First-principles data

Calculations on hcp Ag [P63/mmc] (-1.2% biaxial strain in the (0001) plane) with EAM (force field) (remark: without LO-TO splitting) yield an ω_max(Γ) of 170 cm^-1.
Calculations on Ag1 Cu1 Nb2 [P4mm, tetragonal] with DFT-PBE (remark: doubtful: it includes the strain energy of another functional's geometry) yield a formation energy from the elements of 0.21 eV per atom.
Calculations on In2CrO6 [P-31m] (-1.5% uniaxial strain along [0001]) with DFT-PBEsol yield a strain energy Es of 1.636 meV/atom and an applied uniaxial stress (σ > 0 for tension) of -2.895 GPa.
With DFT-PBE, we obtain for hcp platinum a mean density of states in a window of roughly ±0.2 eV centred on EF of 1.992 states/eV per atom and a mean Fermi velocity ⟨vF⟩ of 3.553 10⁵ m/s.
With DFT (r2SCAN), we obtain for Al1 Zr3 [P6₃/mmc, hexagonal] a ρ_calc of 5.923 g/cc, a mean NN distance of 3.015 Å, a cell length a of 6.203 Å, a lattice parameter c of 5.059 Å and an average Zr-site bond length (12 nearest neighbors) of 3.106 Å. Measurements on Al1 Zr3 (Pm-3m) find a density of 5.971 g/cm³ (X-ray density).
Calculations on NaLiLa2Ti4O12 [P1] with MACE-MPA-0 (machine-learned potential) yield a formation energy from the elements of -3.20 eV per atom.
With PET-OMAD-S (machine-learned potential), we obtain for Ge2 Li1 Na1 O10 Ta2 [C2, monoclinic] (4 GPa) a volume of 11.9 A^3/atom.
With r2SCAN+D3(BJ), we obtain for hexaiododisilane [C2/m, monoclinic] a calculated E_gap of 3.03 eV.
Calculations on Mo1 Se4 W1 [P-6m2, hexagonal] with DFT (LDA) (remark: without LO-TO splitting) yield an ω_max(Γ) of 355 cm^-1.
With PET-OMat-S (machine-learned potential), we obtain for Mg2CeLa [Fm-3m] (+1% biaxial strain in the (001) plane, other dimensions held) a strain energy Es of 1.056 meV/atom and an avg. in-plane stress (+ = tension) of 0.552 GPa.
With hybrid DFT (HSE06), we obtain for chalcopyrite copper gallium selenide (6 GPa) a calculated minimum vertical band gap of 1.633 eV. Experiment gives CuGaSe2 (chalcopyrite, I-42d) at ambient pressure a band gap of 1.67 eV (direct).
With MACE-MPA-0 (machine-learned potential), we obtain for Hf2 K1 La1 O6 [Fm-3m, cubic] (9 GPa) a volume of 13.3 A^3/atom.
With DFT-PBEsol, we obtain for BST50 [P4/mmm, tetragonal] (shear strain of +2.25% between the [110] and [001] directions) a calculated minimum vertical band gap of 1.786 eV. Experimentally, BaSrTi2O6 (alloy, Pm-3m) has a smallest direct gap of 3.96 eV (film, optical transmittance).
With DFT-PBEsol, we obtain for C1 Hf1 N1 Ti1 [R3m, rhombohedral] a volume of 10.7 A^3/atom.
Calculations on a sheet of In2GaSe3 (+1% uniaxial strain along a shortest lattice vector) with DFT-PBEsol yield an ionization energy of 5.83 eV.
With SCAN, we obtain for Hg1 Mg2 Se3 [P-3m1, trigonal] (remark: doubtful: it includes the strain energy of another functional's geometry) a formation energy from the elements of -0.92 eV per atom.